HfTiN2O (I4mm), -0.8% (110) biaxial strain by mTASK => theoretical band gap 1.75 eV
ordered Mg0.4Zn0.6Te (I-4m2), uniaxial strain ε = +1.5% along [110] by hybrid DFT (HSE06) => theoretical band gap 2.42 eV
caesium tin chloride (I4/mcm), using the CsSnBr3 cell parameters by DFT (r2SCAN) => theoretical band gap 1.62 eV [expt.: unstrained CsSnCl3 (cubic perovskite, Pm-3m): band gap 2.83 eV (powder, 300 K, UV-visible diffuse reflectance)]
tetragonal AISe by hybrid DFT (HSE06) => theoretical band gap 0.93 eV [expt.: band gap 1.2 eV]
Be3Zn2S5 (R3m) by hybrid DFT (HSE06) => theoretical band gap 3.65 eV
CaLa2Co2 (P2/m) by PBEsol+DMFT => theoretical band gap 0.00 eV
ordered Cd0.25Hg0.75Te (P-43m) by DFT-LDA => theoretical band gap 0.00 eV
MoSi2-type Ti2Pd (I4/mmm), +1.5% (110) biaxial strain by DFT (r2SCAN) => theoretical band gap 0.00 eV
BaZnO2 (P3121) by DFT (r2SCAN) => theoretical band gap 2.85 eV
Cr4Zn (I4/m) by vdW-DF3-opt1 => theoretical band gap 0.00 eV
RhPt3 (Pm-3m) by DFT (PBEsol) => theoretical band gap 0.00 eV
LuTi2Al2Ga2 (Imm2) by WC => theoretical band gap 0.00 eV
Cd2Mg3S3Se2 (R3m) by hybrid DFT (HSE06) => theoretical band gap 2.47 eV
AlInV2O8 (C2/m) by MGGAC => theoretical band gap 3.73 eV
TiSi3C4 (P3m1) by HISS => theoretical band gap 1.91 eV
Ta2Pb (I4/mmm), -1.2% (110) biaxial strain by DFT-LDA => theoretical band gap 0.00 eV
La3N2 (R-3m), using the Y3N2 cell parameters by HSE06+D3(BJ) => theoretical band gap 0.00 eV
Hf2NbIrO8 (Cmm2) by HSEsol => theoretical band gap 1.86 eV
SnGe4C (I-4m2), pressure: 3 GPa by HISS => theoretical band gap 0.00 eV
MoPtNi2 (I-4m2) by DFT (PBEsol) => theoretical band gap 0.00 eV
cadmium(II) selenide (P42/mnm) by hybrid DFT (HSE06) => theoretical band gap 1.69 eV [expt.: CdSe (phase not stated): band gap 1.74 eV (direct, approximate)]
LaCo2Si2 (I4/mmm), using the LaOs2Si2 cell parameters by PBEsol+SOC => theoretical band gap 0.00 eV
In2Ga2BAs5 (I-4m2) by hybrid DFT (HSE06) => theoretical band gap 0.56 eV
Hg2Cd2Se3Te (P-4m2) by B1WC => theoretical band gap 0.38 eV
calcium indium oxide (Cmcm), +1.5% biaxial strain in (100), no Poisson relaxation by BLYP => theoretical band gap 1.19 eV [expt.: unstrained CaIn2O4 (orthorhombic, Pnma): band gap 3.88 eV (powder, diffuse reflectance)]
HT-lithium cobalt dioxide by TPSSh => theoretical band gap 2.89 eV
Ti2MoAu (P4/mmm) by hybrid DFT (HSE06) => theoretical band gap 0.00 eV
Al4Si4Te3S (Pm) by hybrid DFT (HSE06) => theoretical band gap 1.51 eV
YMn2Ga2C (P4/mmm) by SCAN+rVV10 => theoretical band gap 0.00 eV
W10AgAu (C2/m) by r²SCAN-L => theoretical band gap 0.00 eV
ordered SrS0.5Se0.5 (R3m) by BLYP => theoretical band gap 2.55 eV
Y2Sc2AlN5 (R3m), under uniaxial strain of +2% in the [1-100] direction, other dimensions fixed by GW (G₀W₀@r²SCAN) => theoretical band gap 0.89 eV